Simulation summary

With MACE-MPA-0 (machine-learned potential), we obtain for SrIrRhSe6 [P312] (remark: without LO-TO splitting) a highest optical phonon frequency at Γ of 201 cm^-1.

Calculations on TaPd2 [Immm] (+2.4% biaxial strain in the (001) plane) with DFT-PBEsol (remark: without LO-TO splitting) yield a highest optical phonon frequency at Γ of 209 cm^-1.

With PET-OMat-S+D3(BJ) (machine-learned potential), we obtain for S [P3221] (+2.4% shear strain between [1-100] and [11-20]) (remark: without LO-TO splitting) a highest optical phonon frequency at Γ of 493 cm^-1. Experiment gives unstrained S (orthorhombic S8, Fddd) a highest zone-centre phonon of 470 cm⁻¹ (powder, Raman).

With DFT (LDA), we obtain for AsS2 [C2/m] (remark: without LO-TO splitting) a highest optical phonon frequency at Γ of 471 cm^-1.

Calculations on MgLaCu2 [Fm-3m] with SevenNet-l3i5 (machine-learned potential) (remark: without LO-TO splitting) yield a highest optical phonon frequency at Γ of 180 cm^-1.

With HSE12, we obtain for FeRuRhGe [F-43m] (remark: without LO-TO splitting) a highest optical phonon frequency at Γ of 245 cm^-1.

With DFT-r2SCAN, we obtain for CuAl3As2S2 [P-4m2] (remark: without LO-TO splitting) a highest optical phonon frequency at Γ of 443 cm^-1.

Calculations on NiAs-type scandium monotelluride [P63/mmc] (+3% uniaxial strain along [11-20], other dimensions held) with DFT-PBEsol (remark: without LO-TO splitting) yield a highest optical phonon frequency at Γ of 217 cm^-1.

Calculations on Cu3AlNi2 [P3m1] (on the lattice of Ru3AlNi2) with DFT-PBEsol (remark: without LO-TO splitting) yield a highest optical phonon frequency at Γ of 328 cm^-1.

With DFT-r2SCAN, we obtain for Cr2CoAl3 [P4/mmm] (remark: not the ground state; without LO-TO splitting) a highest optical phonon frequency at Γ of 382 cm^-1.

Calculations on MoPt3 [Pmmn] with EAM (force field) (remark: without LO-TO splitting) yield a highest optical phonon frequency at Γ of 174 cm^-1.

With MACE-MPA-0+D3(BJ) (machine-learned potential), we obtain for SnHfO4 [Pmmm] (on the lattice of SnGeO4) (remark: without LO-TO splitting) a highest optical phonon frequency at Γ of 915 cm^-1.

With BEEF-vdW, we obtain for ordered HgBr1.5I0.5 [Cm] (remark: without LO-TO splitting) a highest optical phonon frequency at Γ of 236 cm^-1.

With MACE-MPA-0 (machine-learned potential), we obtain for CuHfP2 [P4/nmm] (remark: without LO-TO splitting) a highest optical phonon frequency at Γ of 276 cm^-1.

Calculations on CaMgTl2Cl6 [R-3] with DFT-HSE06 (remark: without LO-TO splitting) yield a highest optical phonon frequency at Γ of 269 cm^-1.

With DFT-r2SCAN, we obtain for SnGe2 [P-3m1] (remark: without LO-TO splitting) a highest optical phonon frequency at Γ of 274 cm^-1.

Calculations on PNO [P32] with DFT-r2SCAN (remark: without LO-TO splitting) yield a highest optical phonon frequency at Γ of 1340 cm^-1.

Calculations on CdAl4As4S [R3m] (+1% biaxial strain in the (10-10) plane) with DFT-r2SCAN (remark: without LO-TO splitting) yield a highest optical phonon frequency at Γ of 448 cm^-1.

With GFN1-xTB (tight binding), we obtain for ordered In0.6Al0.4As [R3m] (at 4 GPa) (remark: without LO-TO splitting) a highest optical phonon frequency at Γ of 383 cm^-1.

Calculations on ZrTi2S3Se3 [P3m1] with r2SCAN+D3(BJ) (remark: without LO-TO splitting) yield a highest optical phonon frequency at Γ of 357 cm^-1.

With DFT-r2SCAN, we obtain for magnesium carbodiimide [Pnma] (remark: without LO-TO splitting) a highest optical phonon frequency at Γ of 2137 cm^-1.

With DFT-HSE06, we obtain for BeHg4S5 [I-4] (remark: without LO-TO splitting) a highest optical phonon frequency at Γ of 485 cm^-1.

Calculations on Ti4Ga3Hg [I4/mmm] with DFT-r2SCAN (remark: without LO-TO splitting) yield a highest optical phonon frequency at Γ of 307 cm^-1.

Calculations on Co3AlNi2 [P3m1] with PET-OMat-S (machine-learned potential) (remark: without LO-TO splitting) yield a highest optical phonon frequency at Γ of 365 cm^-1.

Calculations on LiMoOsAl [F-43m] (+2.4% biaxial strain in the (001) plane) with DFT (LDA) (remark: without LO-TO splitting) yield a highest optical phonon frequency at Γ of 489 cm^-1.

Calculations on CuInSSe [I212121] (-2.25% uniaxial strain along [001], other dimensions held) with DFT-r2SCAN (remark: without LO-TO splitting) yield a highest optical phonon frequency at Γ of 309 cm^-1.

Calculations on LiO2Cl [Cmcm] (at 3 GPa) with HSE06+D3 (remark: without LO-TO splitting) yield a highest optical phonon frequency at Γ of 902 cm^-1.

Calculations on Na2TiTeO6 [R3] (-2.4% biaxial strain in the (0001) plane) with DFT-r2SCAN (remark: without LO-TO splitting) yield a highest optical phonon frequency at Γ of 728 cm^-1.

Calculations on ZrSi2C3 [I-4m2] with DFT-PBEsol (remark: without LO-TO splitting) yield a highest optical phonon frequency at Γ of 800 cm^-1.

Calculations on Mg5GaSn [P4/mmm] with PET-OMAD-S (machine-learned potential) (remark: without LO-TO splitting) yield a highest optical phonon frequency at Γ of 261 cm^-1.

Calculations on Ge7C [Cm] with GFN1-xTB (tight binding) (remark: without LO-TO splitting) yield a highest optical phonon frequency at Γ of 464 cm^-1.

Calculations on Hf2ZrN [Cmmm] (+2.4% uniaxial strain along [010], other dimensions held) with DFT-r2SCAN (remark: without LO-TO splitting) yield a highest optical phonon frequency at Γ of 603 cm^-1.